At the r2SCAN+rVV10 level, OsCrCs4P4 in C2/m shows a volume per atom of 31.8 Å³/atom.

Measurements on MnF2 (P42/mnm) find a volume of 13.10 Å³/atom (diffraction). At the r2SCAN+U+rVV10 level, MnF2 in P-31m shows a volume per atom of 12.7 Å³/atom.

At the r2SCAN+rVV10 level, Tc2W2NaK3O12 in I-4m2 shows a volume per atom of 11.8 Å³/atom.

According to r²SCAN, GdTaPt6 in Fm-3m has a volume per atom of 16.4 Å³/atom.

At the r²SCAN level, ZrBa2GeO6 in P63/mmc shows a volume per atom of 13.8 Å³/atom.

At the r2SCAN+rVV10 level, U3CaSb2Te3 in P63/mcm shows a volume per atom of 28.3 Å³/atom.

According to r2SCAN+U, Co2SrBaO5 in P4/mmm has a volume per atom of 13.2 Å³/atom.

At the HSEsol level, MgSrP2Se6 in P-31c shows a volume per atom of 26.7 Å³/atom.

Measurements on K3SbSe3 (P213) find a volume of 33.51 Å³/atom (diffraction). According to HSE, K3SbSe3 in R3m has a volume per atom of 34.8 Å³/atom.

At the r2SCAN+D4 level, SbH3 in P213 shows a volume per atom of 17.8 Å³/atom.

According to r2SCAN+U, Be2MnO3 in Cc has a volume per atom of 8.7 Å³/atom.

At the r²SCAN level, NiBa2F6 in I4/mmm shows a volume per atom of 14.8 Å³/atom.

At the r2SCANh level, In3Hf4Ta3O20 in P-1 shows a volume per atom of 11.4 Å³/atom.

At the r²SCAN level, NiV4S8 in P-1 shows a volume per atom of 16.9 Å³/atom.

At the r²SCAN level, Pd4RuTi3 in P4/mmm shows a volume per atom of 15.0 Å³/atom.

When KLaTe2 (R-3m) is measured, the volume is 38.36 Å³/atom (diffraction). At the GGA-PBE level, KLaTe2 in P63/mmc shows a volume per atom of 39.8 Å³/atom.